First-principles data

Formula; Space group; Case; Method; Remark; Result; observed
Sc₂HfO₅; No. 36; -; PBE; -; me* 1.83 m_0; -
CdHg₅Se₆; No. 6; -; Stillinger-Weber (force field); -; K0 52 GPa; -
Hg4Sb; R-3m; -; PBEsol; -; ΔEf 0.07 eV per atom; -
Zn2STe; P3m1; -; PBE; -; atomic volume 24.7 Å^3/atom; -
zinc-blende indium arsenide; -; (110) plane strained biaxially by +1%; GFN1-xTB (tight binding); -; "strain-induced change in total energy 1.220 meV/atom; mean biaxial stress (tension positive) 0.708 GPa"; -
corundum-type In2O3; R-3c; +1% biaxial strain in the (0001) plane; PBE; without LO-TO splitting; top zone-centre optical mode 554 cm⁻¹; In2O3 (R-3c): highest zone-centre phonon 590 cm⁻¹ (the highest Raman-active mode, of Eg symmetry, at room temperature, by Raman scattering, on a powder)
Ni₃AuCu₂Sn₂; No. 6; (001) plane strained biaxially by -1.2%; revPBE; -; atomic volume 15.0 Å^3/atom; -
ZrTiO₄ (zirconium titanate); No. 7; -; PBEsol; -; "D_calc 5.202 g/cc; average nearest-neighbour interatomic distance 1.913 angstrom; a-axis length 4.946 angstrom; unit-cell edge length b 4.947 angstrom; c-axis lattice parameter 5.332 angstrom; conventional unit-cell parameter β 96.41 °"; ZrTiO4 (orthorhombic, Pbcn): density 5.15 g/cm³ (theoretical density from unit cell)
K₂MgH₄; No. 139; -; r2SCAN; -; ε(0) 7.2; -
Nb₂Se₅; No. 139; external pressure of 3 GPa; PBE; -; DOS near EF (about ±0.2 eV) 0.495 states/eV per atom; -
rock-salt lithium iodide; -; external pressure of 4 GPa; GW (G₀W₀@LDA); -; calculated lowest direct bandgap 6.512 eV; LiI (NaCl structure, Fm-3m) at ambient pressure: band gap 6.1 eV
anatase hafnium oxide; -; -; vdW-DF-C09; -; "isotropic shear modulus μ (Hill approximation) 46.23 GPa; E_VRH 128.3 GPa; elastic stiffness constant C11 370.5 GPa; elastic stiffness constant C12 102.2 GPa; elastic stiffness constant C13 144.1 GPa"; "HfO2 (P21/c): shear modulus 109.2 GPa (powder, sonic resonance at room temperature); HfO2 (monoclinic, P21/c): Young's modulus 240 GPa (298 K)"
HfTi3Si4; Pm; +1% biaxial strain in the (001) plane; r2SCAN; -; "a-axis length 5.110 angstrom; unit-cell edge length b 3.703 angstrom; c-axis lattice parameter 6.561 angstrom; D_calc 5.811 g/cc; average nearest-neighbour interatomic distance 2.514 angstrom; minimum first-shell distance around Ti 2.572 angstrom"; -
Na₄AgTl₃; No. 115; -; PET-OMAD-S (machine-learned potential); -; minimum optical phonon frequency ω_min at the Γ point (imaginary modes negative) 26.08 cm⁻¹; -
ZrPtP2Cl2; Pm; -; PBE+D3(BJ); -; "a-axis length 4.450 angstrom; unit-cell edge length b 3.933 angstrom; c-axis lattice parameter 7.132 angstrom; D_calc 5.584 g/cc; average nearest-neighbour interatomic distance 2.390 angstrom; conventional unit-cell parameter β 93.10 °"; -
MnP-type NiSi; Pnma; at 4.5 GPa; PBEsol; -; atomic volume 11.5 Å^3/atom; NiSi (Pnma) at ambient pressure: volume 12.09 Å³/atom (diffraction)
HfZrCl8; P2; +0.75% shear strain between [100] and [010]; LDA; -; calculated band-gap energy 3.40 eV; -
CoMn3B2; Fmm2; -; MACE-MPA-0 (machine-learned potential); -; ΔEf -0.40 eV per atom; -
MoTe₂ (molybdenum ditelluride); -; atomically thin sheet; PBEsol; -; work function Φ 4.53 eV; -
Cd₂Cl₃Br; No. 187; -; PBEsol+D3(BJ); -; me* 0.22 m_0; -
AlNbO₄ (aluminum niobate); No. 60; (001) plane strained biaxially by -2.4%; PBEsol; -; "minimum optical phonon frequency ω_min at the Γ point (imaginary modes negative) 96.50 cm⁻¹; one-third of the trace of the high-frequency dielectric tensor 5.517; long-wavelength refractive index n∞ averaged over polarisation directions 2.349"; -
HfCrC; No. 62; -; PBE; -; ΔEf -0.30 eV per atom; -
kotoite (Mg₃B₂O₆); -; (010) plane strained biaxially by +0.75%; PET-MAD-S 1.6 (machine-learned potential); -; "strain-induced change in total energy 1.028 meV/atom; mean biaxial stress (tension positive) 2.353 GPa"; -
SnGeSi₂O₈; No. 71; external pressure of 12 GPa; PBEsol; -; "minimum optical phonon frequency ω_min at the Γ point (imaginary modes negative) 126.5 cm⁻¹; one-third of the trace of the high-frequency dielectric tensor 3.857; long-wavelength refractive index n∞ averaged over polarisation directions 1.964"; -